{"compound": "Li2Si2O5", "space_group": "Ccc2", "method": "r²SCAN", "volume [Å³ per atom]": 11.3, "measured": "volume = 11.23 Å³/atom (293 K, diffraction)"}
{"compound": "Na2CaHg", "space_group": "P4mm", "method": "r2SCAN+rVV10", "volume [Å³ per atom]": 31.6}
{"compound": "ferroelectric lithium metaniobate", "space_group": "R3c", "method": "HSE", "volume [Å³ per atom]": 10.5, "measured": "volume = 10.61 Å³/atom (293 K, diffraction)"}
{"compound": "trigonal Mg₃O₉Ta₂Zn", "space_group": "P3c1", "method": "r2SCAN+rVV10", "volume [Å³ per atom]": 10.7}
{"compound": "orthorhombic ordered SrAlSn₀.₅Si₀.₅", "space_group": "Pmm2", "method": "r²SCAN", "volume [Å³ per atom]": 27.1}
{"compound": "tetragonal O₉P₂Si₂", "space_group": "I4/m", "method": "r²SCAN", "volume [Å³ per atom]": 14.2}
{"compound": "hexagonal Pd₂Sb", "space_group": "P6₃/mmc", "method": "r²SCAN", "volume [Å³ per atom]": 17.3}
{"compound": "BaPb2P2", "space_group": "R-3m", "method": "r²SCAN", "volume [Å³ per atom]": 31.4}
{"compound": "tetragonal OsRh₂W", "space_group": "P4/mmm", "method": "r²SCAN", "volume [Å³ per atom]": 14.2}
{"compound": "TlAgHfTe3", "space_group": "C2/m", "system": "no spin", "method": "r²SCAN", "volume [Å³ per atom]": 30.5}
{"compound": "Lu3YSn2C2", "space_group": "P3m1", "method": "r²SCAN", "volume [Å³ per atom]": 21.0}
{"compound": "cubic lithium metagallate (LiGaO₂)", "space_group": "Fd3̄m", "method": "r²SCAN", "volume [Å³ per atom]": 8.8, "measured": "LiGaO2 (Pna21): volume = 10.75 Å³/atom (diffraction)"}